{"formula": "InPt4Sb(010) surface", "sg": "C2/m", "case": "slab thickness = 5.9 Å", "xc": "RPBE", "work function [eV]": 4.61}
{"formula": "Ge2N8Si3Sn", "sg": "C2", "case": "Ga-on-Si substitution (Ga(Si)) (site 2 of 2), 1-in-6 replacement", "xc": "PBE+D3(BJ)", "remark": "doubtful: it includes the strain energy of another functional's geometry", "substitution energy [eV]": 3.29}
{"formula": "LuNi4P2", "sg": "P42/mnm", "case": "(001) surface, 7.1 Å film", "xc": "MACE-MPA-0 (machine-learned potential)", "surface energy [J/m²]": 1.81}
{"formula": "BaGa3NaP4", "sg": "P-43m", "xc": "LDA", "remark": "doubtful: it includes the strain energy of another functional's geometry", "energy of formation [eV per atom]": -0.05}
{"formula": "Ge3SSeTe(010) surface", "sg": "Cm", "case": "slab thickness = 10.0 Å", "xc": "HSE06@PBE", "electron affinity [eV]": 4.11}
{"formula": "HfO4V", "case": "thin (110)-oriented layer, ~7 Å thick ({100} of the parent tetragonal lattice), outermost O replaced by S", "xc": "PBE", "mean distance to the nearest neighbour [Å]": 2.004, "height between the outermost atoms [Å]": 7.960, "distance from a replaced site to the nearest atom of the rest of the film [Å]": 2.204}
{"formula": "C2SiTi", "sg": "P63mc", "case": "Nb-on-Ti substitution (Nb(Ti)), 1-in-8 replacement", "xc": "PBEsol", "substitution energy [eV]": 0.71}
{"formula": "ScTaN2O", "sg": "Cmmm", "xc": "revPBE", "remark": "doubtful", "hole mass (harmonic mean over directions) [m_e]": 0.674}
{"formula": "MoP4(001) surface", "sg": "C2/c", "case": "slab thickness = 5.4 Å", "xc": "PBE", "density of states within about 0.2 eV of the Fermi level [states/eV per atom]": 0.358}
{"formula": "ordered In0.75Al0.25N", "sg": "Cm", "xc": "PBEsol", "calculated band gap [eV]": 0.51}
{"formula": "PbSeSnTe(11-20) surface", "sg": "R3m", "case": "slab thickness = 8.8 Å", "xc": "LDA", "remark": "doubtful: it includes the strain energy of another functional's geometry", "surface energy [J/m²]": 0.40}
{"formula": "ordered SrSe0.25S0.75", "sg": "Pm-3m", "xc": "PBEsol", "mean electron mass [electron masses]": 0.39}
{"formula": "NbMoO4", "case": "sheet", "xc": "r2SCAN", "work function [eV]": 7.51}
{"formula": "LiLaVO4", "sg": "P4/nmm", "xc": "PBE", "net moment [μB per atom]": 0.11}
{"formula": "alpha-PbO2", "sg": "Pbcn", "case": "(100) surface, 5.1 Å film", "xc": "MACE-MPA-0 (machine-learned potential)", "surface energy [J/m²]": 0.78}
{"formula": "ordered Ga0.6Al0.4Sb", "sg": "R3m", "xc": "r2SCAN", "remark": "doubtful: it includes the strain energy of another functional's geometry", "energy of formation [eV per atom]": -0.24}
{"formula": "Bi3S2SbSe3Te", "sg": "Cm", "case": "atomically thin sheet, 2-layer", "xc": "PBEsol+D3", "remark": "doubtful", "ionization potential [eV]": 5.77}
{"formula": "O4RuW", "case": "thin (010)-oriented layer, ~14 Å thick ({110} of the parent tetragonal lattice)", "xc": "PBE", "work function [eV]": 5.20}
{"formula": "Al6CuPt2", "sg": "P-3m1", "xc": "PBE", "volume [Å³ per atom]": 17.2}
{"formula": "Hf2SSeTe2", "sg": "Cm", "case": "I-on-S substitution (I(S)) (site 2 of 2), 1-in-4 replacement", "xc": "SevenNet-0 (machine-learned potential)", "remark": "doubtful: it includes the strain energy of another functional's geometry", "substitution energy [eV]": 0.75}
{"formula": "chalcopyrite As2SnZn(110) surface", "case": "slab thickness = 6.2 Å", "xc": "HSE06", "electron affinity [eV]": 4.69}
{"formula": "O4SiTi(010) surface", "sg": "Pmc21", "case": "slab thickness = 15.3 Å", "xc": "r2SCAN", "electron affinity [eV]": 3.26}
{"formula": "Zr3ScB2C4", "sg": "Amm2", "xc": "LDA", "remark": "doubtful: it includes the strain energy of another functional's geometry", "energy of formation [eV per atom]": -0.69}
{"formula": "Hf2N5Ti2Zr", "sg": "I4/mmm", "xc": "PW91", "remark": "doubtful: it includes the strain energy of another functional's geometry", "energy of formation [eV per atom]": -1.95}
{"formula": "CMoW(11-20) surface", "sg": "R3m", "case": "slab thickness = 6.0 Å", "xc": "PBE", "surface energy [J/m²]": 3.25}
{"formula": "NaS2Y", "sg": "R-3m", "case": "neutral Na self-interstitial (Na(i)), simulation box of 28 atoms", "xc": "PBE", "calculated widest gap near the Fermi level [eV]": 2.346, "calculated gap between filled and empty levels [eV]": 0.000, "observed": "NaS2Y (R-3m): optical gap = 4.01 eV (at room temperature, from photoluminescence excitation spectra, on an Eu-doped single crystal)"}
{"formula": "AlCu(11-20) surface", "sg": "P-6m2", "case": "slab thickness = 11.0 Å", "xc": "PBEsol", "density of states within about 0.2 eV of the Fermi level [states/eV per atom]": 0.284}
{"formula": "ordered HfSe1.5S0.5", "sg": "P-3m1", "xc": "PBE+D3(BJ)", "hole mass (harmonic mean over directions) [m_e]": 0.292, "shear modulus (Hill average) [GPa]": 26.86, "Young's modulus (Hill average) [GPa]": 64.75, "elastic constant C11 [GPa]": 125.5, "elastic constant C12 [GPa]": 23.69, "elastic constant C13 [GPa]": 8.22}
{"formula": "GeN8Si3Zn4", "sg": "P1", "case": "neutral N-site vacancy (V(N)) (site 2 of 8), simulation box of 32 atoms", "xc": "r2SCAN", "mean outward shift of the defect site's first shell of neighbours [Å]": -0.057, "largest shift of a host atom [Å]": 0.170}
{"formula": "CoMo2S4(100) surface", "sg": "C2/m", "case": "slab thickness = 5.5 Å", "xc": "PBEsol", "mean distance to the nearest neighbour [Å]": 2.187, "distance between the film's outermost nuclei [Å]": 4.615, "shortest distance between two atoms [Å]": 2.169}
{"formula": "O8Te3Zn2(001) surface", "sg": "C2/c", "case": "slab thickness = 17.3 Å", "xc": "SCAN", "ionization potential [eV]": 6.13}
{"formula": "BiSbSeTe2", "sg": "R3m", "case": "sheet, 3 layers", "xc": "PET-MAD-S 1.6+D3(BJ) (machine-learned potential)", "cleavage energy [J/m²]": 0.35}